{"formula": "VSe₂", "sg": "P3̄m1, no. 164", "case": "2D form, 2 ML", "xc": "PBE+D3(BJ)", "remark": "not the ground state", "cleavage energy Ecl [J/m2]": 0.62}
{"formula": "Ga₅PAs₄", "sg": "Cm, no. 8", "case": "neutral arsenic vacancy (V_As) (site 4 of 4), 30-atom host supercell", "xc": "PBE+D3(BJ)", "remark": "doubtful", "total spin moment per cell [μB]": 0.000, "maximum spin magnetic moment on a single atom [μB]": 0.000}
{"formula": "AlB₂P₃", "sg": "Cmc2₁, no. 36", "case": "(1 1 0) slab, 5.2 Å slab", "xc": "r2SCAN+D4", "calculated VBM–CBM gap [eV]": 1.11}
{"formula": "BaSr₂O₃", "sg": "P3̄m1, no. 164", "case": "neutral strontium vacancy (V_Sr), 24-atom simulation cell, with respect to the elemental phases", "xc": "MACE-MPA-0 (machine-learned potential)", "defect formation enthalpy ΔHf [eV]": 6.50}
{"formula": "Ga2Al2N2AsP", "sg": "P2", "case": "Si substituting for P, 1 in 4", "xc": "DFT-r2SCAN", "substitution energy E_sub [eV]": 2.31}
{"formula": "RbFeMo₂O₈", "sg": "P3̄m1, no. 164", "xc": "PBEsol+U", "maximum spin magnetic moment on a single atom [μB]": 4.087, "experiment": "RbFeMo2O8 (P-3): ordered moment = 3.9 μB (for Fe)"}
{"formula": "NiAg", "sg": "P-6m2", "xc": "DFT-PBEsol", "remark": "doubtful", "mean density of states in a window of roughly ±0.2 eV centred on EF [states/eV per atom]": 1.137, "mean Fermi speed [10⁵ m/s]": 2.701, "maximum spin magnetic moment on a single atom [μB]": 0.286}
{"formula": "rutile VO₂", "sg": "P4₂/mnm, no. 136", "xc": "DFT-PBEsol", "mean atomic volume [Å^3/atom]": 9.6, "experiment": "volume = 9.77 Å³/atom (diffraction)"}
{"formula": "6H-SiC", "case": "neutral carbon on the silicon site (C_Si) (site 3 of 3), 48-atom cell, C-rich growth conditions", "xc": "DFT-r2SCAN", "remark": "doubtful: it includes the strain energy of another functional's geometry", "defect formation enthalpy ΔHf [eV]": 3.41}
{"formula": "CaF2-type PtGa₂", "xc": "DFT-PBEsol", "lattice constant a [angstrom]": 5.930, "experiment": "a = 5.91 Å (C1 (fluorite or antifluorite type))"}
{"formula": "PbCdSeTe", "sg": "R3m", "xc": "PET-OMat-S (machine-learned potential)", "C44 [GPa]": 15.39, "Poisson's ratio (Voigt–Reuss–Hill average)": 0.349, "polycrystalline longitudinal sound velocity [km s⁻¹]": 2.970, "polycrystalline transverse sound velocity [km s⁻¹]": 1.432, "Debye temperature from elastic constants [K]": 155.4}
{"formula": "Sc2InAlO6", "sg": "Cm", "xc": "DFT-r2SCAN", "remark": "doubtful: it includes the strain energy of another functional's geometry", "formation energy per atom [eV per atom]": -3.09}
{"formula": "bcc K", "case": "(1 1 0) slab, 7.4 Å slab", "xc": "DFT-r2SCAN", "mean density of states in a window of roughly ±0.2 eV centred on EF [states/eV per atom]": 0.751}
{"formula": "CoCu", "sg": "C2/m, no. 12", "case": "(1 0 0) slab, 16.2 Å slab", "xc": "DFT-r2SCAN", "total magnetic moment per atom [μB per atom]": 0.89}
{"formula": "HfZrO₄", "sg": "P2₁, no. 4", "case": "(1 0 0) slab, 10.1 Å slab", "xc": "DFT-PBEsol", "electron affinity [eV]": 3.69}
{"formula": "wurtzite HgSe", "sg": "P63mc", "xc": "PET-OMAD-S (machine-learned potential)", "mean atomic volume [Å^3/atom]": 28.8, "experiment": "HgSe (F-43m): volume = 28.07 Å³/atom (diffraction)"}
{"formula": "HfZrS2Te2", "sg": "Pm", "case": "neutral H interstitial, 24-atom cell", "xc": "r2SCAN+D3(BJ)", "maximum host-atom displacement [angstrom]": 0.135}
{"formula": "2H-AlP", "case": "(101̄0) slab, 16.8 Å slab", "xc": "DFT-PBE", "electron affinity [eV]": 3.85}
{"formula": "GaAlP₂", "sg": "R3m, no. 160", "xc": "PBE+D3(BJ)", "bulk modulus B [GPa]": 86}
{"formula": "GeSiN2O", "sg": "Cm", "case": "(010) surface, 7.5 Å film", "xc": "DFT-PBEsol", "electron affinity [eV]": 4.84}
{"formula": "V2CN", "sg": "P4/mmm", "case": "(110) surface, 6.2 Å film", "xc": "DFT-PBE", "electron work function [eV]": 3.96}
{"formula": "WSe₂", "case": "2D form", "xc": "DFT-HSE06", "ionization potential [eV]": 5.46}
{"formula": "Bi2Te3-type In₂Te₃", "sg": "R3̄m, no. 166", "case": "(112̄0) slab, 4.3 Å slab", "xc": "DFT-PBE", "calculated VBM–CBM gap [eV]": 1.14, "experiment": "bulk In2Te3 (F-43m): band gap = 1.0 eV (298 K)"}
{"formula": "CoNiSi₂", "sg": "Pmc2₁, no. 26", "case": "(0 1 0) slab, 11.5 Å slab", "xc": "DFT-PBEsol", "electron work function [eV]": 4.25}
{"formula": "Sn2PbGeSi4O16", "sg": "Cm", "xc": "DFT-PBE", "hole effective mass mh* harmonically averaged over directions [m_0]": 1.572}
{"formula": "Ba3Cd2Sb4", "sg": "C2/m", "case": "(010) surface, 9.9 Å film", "xc": "DFT-PBE", "γ_surf [J/m2]": 0.52}
{"formula": "RuCo₅", "sg": "C2/m, no. 12", "case": "(1 0 0) slab, 6.1 Å slab", "xc": "DFT-r2SCAN", "calculated VBM–CBM gap [eV]": 0.00}
{"formula": "LaRu₄P₁₂", "sg": "Im3̄, no. 204", "case": "nickel-on-ruthenium substitution (Ni_Ru), 1 out of 8", "xc": "r2SCAN+rVV10", "mean density of states in a window of roughly ±0.4 eV centred on EF [states/eV per atom]": 0.134}
{"formula": "BN", "sg": "P6̄m2, no. 187", "case": "2D form, 1-layer", "xc": "rVV10", "calculated minimum direct band gap [eV]": 4.727, "experiment": "BN (hexagonal (layered), P63/mmc): smallest direct gap = 6.42 eV (film, 300 K, photocurrent excitation spectroscopy)"}
{"formula": "scheelite-type YVO4", "sg": "I41/a", "xc": "r2SCAN+rVV10", "remark": "doubtful: it includes the strain energy of another functional's geometry", "formation energy per atom [eV per atom]": -3.34}
{"formula": "ZrHf2GeO8", "sg": "Pmm2", "xc": "DFT-PBEsol", "hole effective mass mh* harmonically averaged over directions [m_0]": 3.007}
{"formula": "HfTaC₂", "sg": "Cm, no. 8", "xc": "DFT-PBEsol", "mean density of states in a window of roughly ±0.4 eV centred on EF [states/eV per atom]": 0.255}